## BiMg₂SbO₆ [R3]
DFT-r2SCAN results
ordinary refractive index: 2.106
n (E ∥ c): 2.108

## molybdenum trioxide (MoO₃) [Pc]
r2SCAN and r2SCAN+rVV10 results
index of refraction (polarization at polar angle 76° from z, azimuth 0° from x): 1.945
index of refraction (polarization at polar angle 14° from z, azimuth 180° from x): 2.504
refractive index n_b (E ∥ b): 2.553
experiment: MoO3 (Pnma): refractive index 2.3

## Sc3InS6 [R3]
DFT-r2SCAN results
ordinary refractive index: 2.746
n (E ∥ c): 2.757

## LaSnSbO6 [P312]
DFT-r2SCAN results
ordinary refractive index: 1.946
n (E ∥ c): 1.869

## KBa2P5O15 [Pc]
DFT-r2SCAN results
index of refraction (polarization at polar angle 55° from z, azimuth 180° from x): 1.573
index of refraction (polarization at polar angle 35° from z, azimuth 0° from x): 1.586
refractive index n_b (E ∥ b): 1.588

## ordered Ba₀.₅Sr₀.₅NiO₃ [P-6m2]
DFT-r2SCAN results
ordinary refractive index: 2.110
n (E ∥ c): 2.820

## Ba₃As₂P [P-62m]
r2SCAN and r2SCAN+rVV10 results
ordinary refractive index: 2.549
n (E ∥ c): 2.990

## kesterite copper zinc germanium sulfide [I-4]
DFT-r2SCAN results
ordinary refractive index: 2.868
n (E ∥ c): 2.859
experiment: refractive index 2.65 (at 886 nm, variable-angle spectroscopic ellipsometry)

## Dy2Be2GeO7 [P-421m]
DFT-r2SCAN results
ordinary refractive index: 1.897
n (E ∥ c): 1.856

## GeSi3O8 [P3221]
DFT-r2SCAN results
ordinary refractive index: 1.578
n (E ∥ c): 1.590

## SnTeO4 [Pnc2]
DFT-r2SCAN results
refractive index for light polarized along the a axis: 2.340
refractive index n_b (E ∥ b): 2.344
n (E ∥ c): 2.166

## Y₃CuSnS₇ [P6₃]
DFT-r2SCAN results
ordinary refractive index: 2.664
n (E ∥ c): 2.648